Within r2SCAN, a (1-12) slab of Ca2LaTaO6 in P-1, no. 2 is found to have an ionization energy of 5.74 eV.

Ca2Bi2TiTa2O12 in P1 was studied in Meep, on r2SCAN with the gap of HSE06, where its efficiency of a flat lens's zone at 365 nm equals 77 %.

Within r2SCANh, InNbO4 in P2/c, no. 13 (remark: without LO-TO splitting) is found to have a highest zone-center phonon of 824 cm⁻¹. Experimentally, it has a highest zone-centre phonon of 817 cm⁻¹ (powder, Raman spectroscopy).

Within r2SCAN, ordered Ge0.5Si2.5As2 in C2/m, no. 12 is found to have a shear modulus of 21 GPa and a Young's modulus of 52 GPa.

Within r2SCAN+rVV10, AgRh2Ir3Sb4Te2Se6 in P3, no. 143 is found to have a shear modulus of 65 GPa and a Young's modulus of 166 GPa.

Cu3GaS4 in P-43m, no. 215 was studied in r2SCAN, where its magnetic moment equals 0.00 μB per atom.

ordered Mg0.8Cd0.2Sb2 in I41, no. 80 (temperature: 600, bands: hse06, carriers: holes, doping: 19) was studied in perturbation theory (r2SCAN), where its electronic permittivity, as AMSET was given it equals 14.3.

Within r2SCAN, ZrCdTl6 in P4/mmm, no. 123 is found to have a density of 11.14 g/cm³, an energy above competing phases of 118 meV/atom, a cohesive energy of 2.34 eV/atom and a states at Fermi level of 0.50 per eV per atom.

WMo2B3 in Cmcm was studied in r2SCAN+D4, where its volume equals 10.2 Å³ per atom.

Gd2O3 in C2/m, no. 12 was studied in r2SCAN (remark: the magnetic order is undecided), where its magnetic moment equals 0.00 μB per atom.

monoclinic FeNbO4 in P2/c, no. 13 was studied in r2SCAN+U, where its formation energy equals -2.48 eV per atom.

Ti5FeOs2O in P4/mmm, no. 123 was studied in r2SCAN, where its volume equals 13.5 Å³ per atom.

Within HSE06, Y2(CN2)3 in C2/m, no. 12 is found to have a volume of 12.8 Å³ per atom.

Within r2SCAN, LiGaGe2N4 in Pmn21, no. 31 (temperature: 300) is found to have a lattice thermal conductivity in its best direction at 300 K by the Boltzmann equation in r2SCAN of 75.29 W/(m K), a mean lattice thermal conductivity with one isotope of each element at 300 K by the Boltzmann equation in r2SCAN of 73.35 W/(m K), a share of the heat-carrying phonons' scattering that is by four-phonon collisions at 300 K by the Boltzmann equation in r2SCAN of 1.9 %, a free path beyond which half of the heat is carried at 300 K by the Boltzmann equation in r2SCAN of 306.5 nm, a lattice thermal conductivity along a at 300 K by the Boltzmann equation in r2SCAN of 70.13 W/(m K) and a lattice thermal conductivity along b at 300 K by the Boltzmann equation in r2SCAN of 52.53 W/(m K).

MgNbO3 in R3c, no. 161 was studied in r2SCAN, where its volume equals 11.1 Å³ per atom.

Zn2GeO4 in R-3 was studied in HSE06, where its magnetic moment equals 0.00 μB per atom.